Simulation summary

NaBeP in P4/nmm by rSCAN → hole mass (harmonic mean over directions) 0.379 m_e
3R-WS2 by HSE06+D3 (remark: without LO-TO splitting) → top optical phonon 457 cm-1; vs observed: WS2 (P63/mmc): highest zone-centre phonon = 438 cm⁻¹ (at 300 K, by infrared reflectance, on a pressed pellet)